DFT results

crystal & symmetry & theory & result & measured \\
\hline
triclinic CsAs$_{3}$O$_{4}$Cl$_{2}$ & P1 & r2SCANh & heat of formation -1.4 eV atom⁻¹ & - \\
MgInGaTe4 & I-4 & HSEsol & calculated minimum direct band gap 2.13 eV; density 5.22 g/cm³; signed distance to the hull of all other phases (positive above) -1 meV atom⁻¹ & - \\
trigonal Ag$_{2}$Au$_{4}$S$_{3}$ & P$\bar{3}$m1 & r2SCAN+rVV10 & calculated E$_{gap}$ 2.3 eV & - \\
NaNbCl6 & P312 & r2SCAN+rVV10 & volume 25 Å3/atom & NaNbCl6 (P21/c): volume 26.04 Å³/atom (diffraction) \\